With EAM (force field), we obtain for B2 nickel monoaluminide (remark: without LO-TO splitting) a highest Γ-point phonon frequency of 323 cm^-1. With r2SCAN, we obtain for hexagonal YNiSi (space group P-6m2, no. 187) (remark: doubtful: it relaxed to a cell whose proportions differ from the given one's by over 8%; without LO-TO splitting) a highest Γ-point phonon frequency of 368 cm^-1. Calculations on orthorhombic ordered W0.8Mo0.2 (space group Fmmm, no. 69) (uniaxial [010] strain of +2.4%, laterally clamped) with r2SCAN (remark: without LO-TO splitting) yield a highest Γ-point phonon frequency of 229 cm^-1. Calculations on LiCa2AgBr6 (space group R3) with PET-OMat-S (machine-learned potential) (remark: without LO-TO splitting) yield a highest Γ-point phonon frequency of 215 cm^-1. With r2SCAN, we obtain for tetragonal Cs3AuI2 (space group I4/mmm, no. 139) (remark: without LO-TO splitting) a highest Γ-point phonon frequency of 71 cm^-1. With PET-OMAD-S (machine-learned potential), we obtain for RuPt (space group P4/mmm) (+4.5% shear strain between [100] and [001]) (remark: without LO-TO splitting) a highest Γ-point phonon frequency of 220 cm^-1. With HSE12s, we obtain for InSb (space group Cmcm) (+3.6% biaxial strain in the (010) plane) (remark: without LO-TO splitting) a highest Γ-point phonon frequency of 161 cm^-1. As measured, unstrained InSb (F-43m) has a highest zone-centre phonon of 179.5 cm⁻¹ (300 K, THz-TDS and far-FTIR reflectivity). With PBEsol, we obtain for ZrTiZnGa (space group I-4m2) (remark: without LO-TO splitting) a highest Γ-point phonon frequency of 255 cm^-1. With rVV10, we obtain for PdSeO3 (space group P21/m) (-0.8% biaxial strain in the (001) plane) (remark: without LO-TO splitting) a highest Γ-point phonon frequency of 704 cm^-1. Calculations on orthorhombic Mn2IrB2 (space group Cmmm, no. 65) with PBEsol (remark: without LO-TO splitting) yield a highest Γ-point phonon frequency of 793 cm^-1. Calculations on CaAgAsO4 (space group I-4) with r2SCAN (remark: without LO-TO splitting) yield a highest Γ-point phonon frequency of 816 cm^-1. With PBEsol, we obtain for orthorhombic Y3GaO6 (space group Cmc21, no. 36) (at p = 4 GPa) (remark: without LO-TO splitting) a highest Γ-point phonon frequency of 672 cm^-1. With r²SCAN+D3(BJ), we obtain for cubic germanium tetrafluoride (GeF4) (space group I-43m, no. 217) (remark: without LO-TO splitting) a highest Γ-point phonon frequency of 753 cm^-1. Calculations on tetragonal SrPd2P4 (space group I4/mmm, no. 139) with HSE06 (remark: without LO-TO splitting) yield a highest Γ-point phonon frequency of 542 cm^-1. With PBEsol, we obtain for Cu2InGaSe2Te2 (space group C2) (+1.5% biaxial strain in the (001) plane) (remark: without LO-TO splitting) a highest Γ-point phonon frequency of 204 cm^-1. Calculations on CuAlSn2O6 (space group R3) (at 8 GPa) with PBEsol (remark: without LO-TO splitting) yield a highest Γ-point phonon frequency of 685 cm^-1. Calculations on monoclinic Ag2Cu3Al2 (space group C2/m, no. 12) (uniaxial strain ε = -1% along [001]) with PBEsol (remark: without LO-TO splitting) yield a highest Γ-point phonon frequency of 280 cm^-1. Calculations on orthorhombic TiCo5 (space group Cmmm, no. 65) with r2SCAN (remark: doubtful; without LO-TO splitting) yield a highest Γ-point phonon frequency of 293 cm^-1. Calculations on orthorhombic MnCo (space group Pmma, no. 51) (under biaxial strain of +0.5% in the (001) plane) with PET-OMat-S (machine-learned potential) (remark: without LO-TO splitting) yield a highest Γ-point phonon frequency of 282 cm^-1. Calculations on tetragonal sodium hydrogen selenate (NaHSeO4) (space group I-4, no. 82) with PBEsol (remark: without LO-TO splitting) yield a highest Γ-point phonon frequency of 845 cm^-1. Calculations on zhangpeishanite (BaFCl) (shear strain of +1.2% between the [001] and [110] directions) with r2SCAN (remark: without LO-TO splitting) yield a highest Γ-point phonon frequency of 284 cm^-1. With PBEsol, we obtain for NiInGe (space group F-43m) (remark: without LO-TO splitting) a highest Γ-point phonon frequency of 197 cm^-1. Calculations on tetragonal SrPdAl3 (space group I4mm, no. 107) (shear strain of +1.12% between the [001] and [110] directions) with r2SCAN (remark: without LO-TO splitting) yield a highest Γ-point phonon frequency of 308 cm^-1. Calculations on tetragonal Ni4Zn3Al (space group I4/mmm, no. 139) with HSE06 (remark: without LO-TO splitting) yield a highest Γ-point phonon frequency of 324 cm^-1.